Simulation summary

HSE06 predicts that TlAlSb₂ in No. 115 has a calculated minimum vertical band gap of 0.164 eV.

PBE0 predicts that LaSc₃N₄ in No. 65 (on the lattice of YSc3N4) has a calculated minimum vertical band gap of 1.325 eV.

HSE06@PBE predicts that 4H-ZnS in No. 186 has a calculated minimum vertical band gap of 3.437 eV. As measured, it has a band gap of 3.85 eV (4H).

LDA gives Cd₅S₂Se₂Te in No. 119 (-0.75% biaxial strain in the (100) plane) a calculated minimum vertical band gap of 0.244 eV.

HSE06@PBE gives Mo₂SSe₃ in No. 164 (+1.5% biaxial strain in the (0001) plane, other dimensions held) a calculated minimum vertical band gap of 1.666 eV.

GW (G0W0 from LDA) predicts that gamma-In2S3 in P-3m1 (+2% biaxial strain in the (0001) plane) has a calculated minimum vertical band gap of 1.708 eV. In experiments on unstrained In2S3 (β, I41/amd), the smallest direct gap is 2.03 eV (300 K, optical).

PBE0@PBE predicts that cristobalite-type AlPO₄ in No. 82 has a calculated minimum vertical band gap of 8.239 eV.

PBEsol predicts that GeC in No. 186 (on the lattice of SiC) has a calculated minimum vertical band gap of 3.873 eV.

HSE06@PBE predicts that Ge₂SbAsTe₅ in No. 156 (+0.8% biaxial strain in the (0001) plane) (remark: doubtful: the step to a band edge, which was taken from another method's bands, may not hold here) has a calculated minimum vertical band gap of 0.465 eV.

HSE06@PBE predicts that NaO in Immm has a calculated minimum vertical band gap of 4.083 eV.

r2SCAN predicts that LaLuAl₂O₆ in No. 121 (+1% biaxial strain in the (001) plane) has a calculated minimum vertical band gap of 4.459 eV.

LDA gives MoSeTe in No. 187 a calculated minimum vertical band gap of 0.691 eV.

PBE gives GeZr₃O₈ in No. 115 (on the lattice of HfZr3O8) a calculated minimum vertical band gap of 0.859 eV.

GW (G0W0 from PBE) predicts that half-Heusler TaFeSb has a calculated minimum vertical band gap of 1.054 eV.

HSEsol predicts that MgGeN₂ in No. 166 (-0.8% uniaxial strain along [0001]) has a calculated minimum vertical band gap of 3.925 eV. In experiments on MgGeN2 (Pna21), the band gap is 4.28 eV (film, optical transmittance).

HSE06@PBE gives Cs4SeS4 in P-43m (+4.5% biaxial strain in the (111) plane) a calculated minimum vertical band gap of 2.006 eV.

PBE gives Sc₂InAlO₆ in No. 146 (-1% biaxial strain in the (0001) plane) a calculated minimum vertical band gap of 3.582 eV.

BLYP gives Hf3TiO8 in Amm2 a calculated minimum vertical band gap of 2.805 eV.

HSE06+D3(BJ) predicts that w-BN in P63mc (+1% biaxial strain in the (10-10) plane) has a calculated minimum vertical band gap of 9.881 eV. In experiments on BN (hexagonal (layered), P63/mmc), the smallest direct gap is 6.42 eV (film, 300 K, photocurrent excitation spectroscopy).

PBE0 predicts that Sn₂Ge₂SSe₃ in No. 6 (+2.4% biaxial strain in the (001) plane, other dimensions held) has a calculated minimum vertical band gap of 2.003 eV.

HSE06@PBE predicts that hexagonal K₂CO₃ (-3% uniaxial strain along [0001]) has a calculated minimum vertical band gap of 5.209 eV.

HSE06@PBE predicts that Ga3Al3AsP5 in P1 (at 1.5 GPa) has a calculated minimum vertical band gap of 2.287 eV.

HSE06 gives YCrO₃ in No. 167 a calculated minimum vertical band gap of 4.576 eV and a largest local spin magnetic moment μ_spin of 2.831 μ_B. In the lab, YCrO3 (orthorhombic perovskite, Pnma) shows an ordered moment of 2.45 μB (for Cr, 12 K, neutron powder diffraction).

PBE+D3(BJ) gives AlB₃As₄ in No. 44 (remark: doubtful: the gap is so narrow that the bands may be crossed or inverted) a calculated minimum vertical band gap of 0.579 eV.